First-principles data

Ge3Se3SnTe (space group Pm, no. 6) | rVV10 | calculated electronic band gap: 0.6 eV
PtSSe3Sn (space group Pm, no. 6), two-dimensional structure, 2 layers | GLLB-SC | calculated electronic band gap: 1.4 eV
AlAsInP (space group Pm, no. 6) | PBEsol | calculated electronic band gap: 0.9 eV
N-melilite La2N4O3Si3, (100) facet, 3.9 Å film | PBE | calculated electronic band gap: 2.7 eV
CdGa2S4 (space group C2, no. 5) | r2SCAN | calculated electronic band gap: 2.7 eV; vs lab value: CdGa2S4 (I-4): band gap 3.44 eV
O4SiTi (space group Cmmm, no. 65) | LDA | calculated electronic band gap: 1.0 eV
6H-ZnS (space group P63mc), (10-10) surface, 10.9 Å film | HSE06@PBE | calculated electronic band gap: 2.1 eV; vs lab value: bulk ZnS (6H, P63mc): band gap 3.84 eV
α-quartz O2Si (space group P3121, no. 152), (0001) facet, 9.1 Å film | HSE06@PBE | calculated electronic band gap: 5.6 eV; vs lab value: bulk O2Si (quartz, P3121): band gap 9.0 eV (approximate)
W2Ga5, (100) film, about 14 Å thick, with Al for the outermost Ga | PBEsol | calculated electronic band gap: 0.0 eV
O3Sc2 (space group R-3, no. 148) | LDA (VWN) | calculated electronic band gap: 4.1 eV; vs lab value: O3Sc2 (Ia-3): band gap 6.0 eV (approximate)
ordered Ta0.5Nb0.5C (space group Pm, no. 6) | TPSS | calculated electronic band gap: 0.0 eV
Al5As5GaIn2N3 (space group Pm, no. 6) | r2SCAN | calculated electronic band gap: 0.0 eV
Mo2WSn6 (space group C222) | LDA (remark: doubtful: the gap is so narrow that the bands may be crossed or inverted) | calculated electronic band gap: 0.1 eV
InGaSe2 (space group P-3m1), sheet, 3 layers | HSE06@PBE | calculated electronic band gap: 1.5 eV
BrCl2CsSr (space group P4mm, no. 99) | GW (G₀W₀@PBE) | calculated electronic band gap: 7.2 eV
Bi3SbSeTe5 (space group Cm, no. 8), (010) facet, 4.3 Å film | LAK | calculated electronic band gap: 1.3 eV